Computed values

[r²SCAN + SOC] BaYCuTeSe2 (space group Cmcm) (remark: The undoped crystal's own electrons and holes change the coefficient by 10 μV/K or more up to 10¹⁸ per cm³ at 900 K, and the second set's often at heavier doping and lower temperature too. Those values hang on the gap, and on giving electrons and holes the same relaxation time. r2SCAN usually makes a gap too narrow. HSE06 gives these bands a gap of 1.32 eV): undoped conductivity over relaxation time (a, 600 K) = 0.0011 ×10¹⁸ per Ω m s, undoped conductivity over relaxation time (a, 900 K) = 0.038 ×10¹⁸ per Ω m s, undoped conductivity over relaxation time (b, 600 K) = 0.00021 ×10¹⁸ per Ω m s, undoped conductivity over relaxation time (b, 900 K) = 0.0072 ×10¹⁸ per Ω m s, undoped conductivity over relaxation time (c, 600 K) = 0.00049 ×10¹⁸ per Ω m s, undoped conductivity over relaxation time (c, 900 K) = 0.017 ×10¹⁸ per Ω m s
[r2SCAN meta-GGA] 211 MAX phase Ta2AlC: thermal expansion at 300 K (a) = 6.1 ppm/K, thermal expansion at 300 K (b) = 6.1 ppm/K, thermal expansion at 300 K (c) = 6.0 ppm/K [expt.: linear thermal expansion coefficient 9.2 10⁻⁶/K (powder, in the basal plane, 298 to 1073 K, high-temperature X-ray diffraction), linear thermal expansion coefficient 6.4 10⁻⁶/K (powder, along c, 298 to 1073 K, high-temperature X-ray diffraction)]
[r2SCAN meta-GGA] Ni2FeSe4 (space group C2/m): highest phonon frequency = 232 cm-1, mean phonon frequency = 152 cm-1, Debye temperature of the mean phonon frequency = 291 K, widest phonon gap = 0 cm-1, zero point energy = 28.2 meV/atom, isochoric specific heat at 298 K = 0.340 J/(g K)
[r2SCAN meta-GGA] ordered ZnSn0.5Si0.5N2 (space group I-4), temp. 600 K: cubic forces at classical thermal displacements percent of harmonic = 19, four phonon percent of heat carrying phonons scattering = 9, tunnelling percent of conductivity = 1